PBEsol+DMFT run on Cu4Ti3 (I4/mmm), +1% biaxial strain in the (001) plane finished: maximum dynamically screened moment of a d shell in the paramagnetic state = 0.362 μB, max. instantaneous d moment = 1.698 μB, effective mass enhancement = 1.336
hybrid DFT (HSE06) run on WNb3 (Pm-3n), +3.38% shear strain between [001] and [110] finished: electronic DOS in a window of about ±0.2 eV centered on the Fermi energy = 0.945 states/eV per atom, strain energy per atom = -3.490 meV atom⁻¹, σ_shear = -1.152 GPa
DFT (r2SCAN) run on Zn5CdS5Se (P3m1) finished: minimum optical phonon frequency ω_min at the Γ point (imaginary modes negative) = 33.65 1/cm, average high-frequency dielectric constant = 5.611, long-wavelength index of refraction (isotropic average) = 2.369
hybrid DFT (HSE06) run on YPd (Cmcm), +1.2% uniaxial strain along [010] finished: electronic DOS in a window of about ±0.2 eV centered on the Fermi energy = 0.558 states/eV per atom, average Fermi velocity = 5.502 10⁵ m/s, strain energy per atom = 0.711 meV atom⁻¹, uniaxial stress (tension positive) = 0.885 GPa
PBEsol+D3 run on SiO2 (Pna21) finished: volume per atom = 12.7 Å3/atom [expt.: SiO2 (P3221): volume 13.03 Å³/atom (diffraction)]
DFT (PBEsol) run on TlAgK2I4 (P2/m) finished: volume per atom = 38.3 Å3/atom
AM05 run on Al2NiCu2Zr3Mg (Amm2) finished: formation energy from the elements = -0.37 eV/atom
DFT (PBEsol) run on Pb3TeO4I2 (Amm2) finished: Debye temperature ΘD from the average sound velocity = 203.6 K
PET-OMat-S (machine-learned potential) run on PtBaTeO6 (P312) finished: volume per atom = 16.0 Å3/atom
DFT (r2SCAN) run on Co3Fe2Mn (P4/mmm), +1.2% biaxial strain in the (110) plane finished: volume per atom = 11.7 Å3/atom
DFT (r2SCAN) run on ordered Si0.5Ge0.1Sn0.4 (R3m), at 1 GPa finished: minimum optical phonon frequency ω_min at the Γ point (imaginary modes negative) = 40.48 1/cm
HSE06+D3(BJ) run on GaB3N2Sb2 (Imm2) finished: calculated Eg = 0.00 eV
TM run on Ti2S2SeTe (P3m1) (remark: doubtful: it includes the strain energy of another functional's geometry) finished: formation energy from the elements = -1.20 eV/atom
DFT (PBEsol) run on Li2VI3F (Immm) finished: minimum optical phonon frequency ω_min at the Γ point (imaginary modes negative) = -168.6 1/cm
PET-MAD-S 1.6 (machine-learned potential) run on MgSnF6 (P312) finished: arithmetic mean of the Voigt and Reuss shear moduli = 39.24 GPa, Hill Young's modulus EH = 94.87 GPa, second-order elastic constant C11 = 87.61 GPa, second-order elastic constant C12 = 26.71 GPa, second-order elastic constant C13 = 37.19 GPa, second-order elastic constant C33 = 120.2 GPa
vdW-DF3-opt1 run on VW2Nb3 (P4/mmm) finished: electronic DOS in a window of about ±0.2 eV centered on the Fermi energy = 1.024 states/eV per atom
DFT (r2SCAN) run on In2Ni (Fm-3m) finished: electronic DOS in a window of about ±0.2 eV centered on the Fermi energy = 0.434 states/eV per atom, average Fermi velocity = 9.977 10⁵ m/s, Drude plasma energy ħω_p averaged over directions = 7.767 eV, ⟨ρλ⟩ (orientational average) = 8.406 10⁻¹⁶ Ω m²
r2SCAN-L run on Al4IrSrSi2 (P4/mmm) finished: formation energy from the elements = -0.58 eV/atom
LMBJ run on HgBeMg2S4 (R3m) finished: calculated Eg = 2.17 eV
SOGGA run on ordered Sn0.25Si0.25Ge0.5 (Fmm2), +3% biaxial strain in the (010) plane finished: electronic DOS in a window of about ±0.2 eV centered on the Fermi energy = 0.088 states/eV per atom, strain energy per atom = 13.01 meV atom⁻¹, mean in-plane stress (negative in compression) = 2.692 GPa
mBEEF run on NbHf3C2N2 (Cmmm) finished: electronic DOS in a window of about ±0.2 eV centered on the Fermi energy = 0.290 states/eV per atom
PET-OMat-S+D3(BJ) (machine-learned potential) run on ordered In0.5Ga0.5Se (P3m1), +3% shear strain between [11-20] and [0001] finished: strain energy per atom = 0.716 meV atom⁻¹, σ_shear = 0.275 GPa
DFT (PBEsol) run on Cu3Ir (Pm-3m) (remark: doubtful) finished: electronic DOS in a window of about ±0.2 eV centered on the Fermi energy = 0.729 states/eV per atom
hybrid DFT (HSE06) run on AlSb (P42/mnm) finished: calculated minimum direct band gap = 1.561 eV [expt.: AlSb (zincblende, F-43m): smallest direct gap 2.39 eV (0 K)]